{"formula": "Ni8Pt2Co", "sg": "C2/m", "case": "(010) biaxial strain, ε = +1%", "xc": "r²SCAN", "theoretical E_gap [eV]": 0.0}
{"formula": "NaClF", "sg": "I4/mmm", "case": "(110) biaxial strain, ε = +0.8%", "xc": "PBEsol+D3(BJ)", "theoretical E_gap [eV]": 1.8}
{"formula": "GaTi7N2", "sg": "Fm-3m", "xc": "AM05", "ΔEf [eV atom⁻¹]": -0.9}
{"formula": "BaYSe2F", "sg": "P4/mmm", "xc": "LDA", "minimum optical phonon frequency ω_min at the Γ point (imaginary modes negative) [cm^-1]": 32.99}
{"formula": "Mg2CaSrNa2Si2N6", "sg": "C2", "xc": "HSE06", "theoretical E_gap [eV]": 3.7}
{"formula": "Lu2S3 (lutetium sulfide)", "sg": "Pnma", "xc": "HSE06+D3(BJ)", "theoretical E_gap [eV]": 1.5, "expt.": "Lu2S3 (R-3c): band gap 3.2 eV"}
{"formula": "Ti2Te3", "sg": "R-3", "case": "(10-10) biaxial strain, ε = +1.5%", "xc": "LDA", "theoretical E_gap [eV]": 0.0}
{"formula": "BaMnAs", "sg": "P4/nmm", "xc": "rev-vdW-DF2", "a [Å]": 3.928, "c-axis lattice parameter [Å]": 10.22, "theoretical density [g cm⁻³]": 5.628, "mean nearest-neighbour (NN) spacing [Å]": 2.691}
{"formula": "Sr3In3Ge2TaO14", "sg": "P321", "xc": "LDA", "me* [m₀]": 0.39}
{"formula": "half-Heusler PdTiGe", "xc": "HSE06", "theoretical smallest direct gap [eV]": 2.007}
{"formula": "Pd4In3", "sg": "R-3", "xc": "PBEsol", "K0 [GPa]": 136}
{"formula": "Ge2PtSe2Te2", "sg": "C2/m", "xc": "LDA", "theoretical E_gap [eV]": 0.0}
{"formula": "ZnGa2S4 (zinc thiogallate)", "sg": "Fd-3m", "xc": "AM05", "me* [m₀]": 0.44}
{"formula": "Pb3S2Se", "sg": "C2/c", "xc": "PET-OMAD-S (machine-learned potential)", "remark": "without LO-TO splitting", "highest phonon wavenumber at q = 0 (without LO–TO splitting) [cm^-1]": 199}
{"formula": "Si2H8N2", "sg": "P2_1/c", "xc": "PBEsol+D3(BJ)", "theoretical E_gap [eV]": 2.7}
{"formula": "Zn2KCsSb2", "sg": "P-3m1", "xc": "PBEsol", "volume [Å^3/atom]": 33}
{"formula": "Ag4HfSc5", "sg": "P4/mmm", "xc": "PET-OMat-S (machine-learned potential)", "elastic modulus C44 [GPa]": 48.98, "Poisson's ratio from the Hill-averaged bulk and shear moduli": 0.323, "polycrystalline longitudinal sound velocity [km s⁻¹]": 4.233, "S-wave velocity of the polycrystalline material [km s⁻¹]": 2.165, "Debye temperature (elastic) [K]": 262.4}
{"formula": "Fe6Cu3PdIr2", "sg": "P4/mmm", "xc": "SCAN+rVV10", "magnetic moment [μ_B/atom]": 1.4}
{"formula": "thiourea (CH4N2S) phase VI", "sg": "Pnma", "case": "at 1 gigapascals", "xc": "DD-r2SCANH", "theoretical E_gap [eV]": 5.7}
{"formula": "Ti2Hf3Pb5O15", "sg": "R3m", "case": "at 15 gigapascals", "xc": "r²SCAN", "volume [Å^3/atom]": 12}
{"formula": "Al2PtCo3Rh2", "sg": "Pmmm", "xc": "HISS", "density of electronic states g(E) within roughly 0.2 eV on either side of the Fermi level [states/eV per atom]": 0.242, "spin polarization ratio near the Fermi energy [%]": -24.64, "largest local spin magnetic moment μ_spin [μB]": 2.190}
{"formula": "Zn4BeMgS6", "sg": "Cm", "case": "+2% strain along [100], no Poisson relaxation", "xc": "r²SCAN", "direction-averaged hole mass mh (harmonic mean) [m₀]": 0.629, "strain energy [meV atom⁻¹]": 2.775, "applied uniaxial stress (σ > 0 for tension) [GPa]": 2.436}
{"formula": "AsSe (arsenic monoselenide)", "sg": "C2/c", "case": "at 4.5 gigapascals", "xc": "HSE06+D3(BJ)", "theoretical smallest direct gap [eV]": 1.416}
{"formula": "Ag2CaLi2P2", "sg": "R-3m", "case": "(10-10) biaxial strain, ε = -0.8%", "xc": "r²SCAN", "density of electronic states g(E) within roughly 0.2 eV on either side of the Fermi level [states/eV per atom]": 0.073, "strain energy [meV atom⁻¹]": 0.912, "mean in-plane normal stress in the tension-positive convention [GPa]": -0.886}